Computed values

Compound; Symmetry; System; Theory; Result; lab value
Ag2CuSbTe4; I-42m; -; rMS-RPBEl; DOS within ~0.2 eV of E_F 0.394 states/eV per atom; -
ordered Mg0.5Zn0.5O; Pmn2_1, No. 31; -; HSE; calculated E_gap 3.5 eV; Mg0.5Zn0.5O (alloy, P63mc): band gap 4.5 eV (film)
ordered Cd0.8Zn0.2Te; R3m, No. 160; -; AM05; formation enthalpy -0.3 eV per atom; -
rhombohedral aluminum carbide; R-3m, No. 166; +2% biaxial (10-10) strain at constant perpendicular cell length; r²SCAN; "strain energy per atom 11.52 meV atom⁻¹; average in-plane stress (σ_xx + σ_yy)/2 (tensile > 0) 7.799 GPa"; -
B4 Ti1 V1; P6/mmm, No. 191; -; r²SCAN+SOC; DOS within ~0.2 eV of E_F 0.307 states/eV per atom; -
Al1 N3 Sc2; I4/mmm, No. 139; uniaxial strain ∥ [001]: +2.25%; HSE; average lateral strain -0.557 %; -
ordered Mg0.4Zn0.6S0.2Te0.8; R3m, No. 160; -; PET-OMAD-S+D3(BJ) (machine-learned potential); "VRH shear modulus G 17.01 GPa; VRH-averaged elastic modulus E 45.71 GPa; elastic constant C11 74.28 GPa; elastic constant C12 33.90 GPa; elastic constant C13 32.41 GPa; elastic constant C33 94.13 GPa"; -
InGaAl2N4; P-42m; +0.8% biaxial strain in the (110) plane; r²SCAN; strain along the (110) plane normal -0.457 %; -
Al2 C3 Ta1; P-3m1, No. 164; -; r²SCAN; lowest Γ-point phonon frequency excluding acoustic modes (imaginary reported as negative) 35.53 1/cm; -
ordered Ba0.25Ca0.75Se; Pm-3m, No. 221; -; HSE; calculated E_gap 2.9 eV; -
Al1 Cu2 O2 Sc1 Te2; P4mm, No. 99; -; GGA-PBEsol; "mass density 6.399 g/cm^3; mean distance to the closest neighbouring atom 2.299 Å; a-axis lattice constant 3.665 Å; c-axis length 9.390 Å; avg. NN distance at the Al site (4 neighbors) 1.945 Å"; -
Gd3 Na2 Rb1 S6; C2/m, No. 12; -; SevenNet-l3i5 (machine-learned potential); formation enthalpy -1.8 eV per atom; -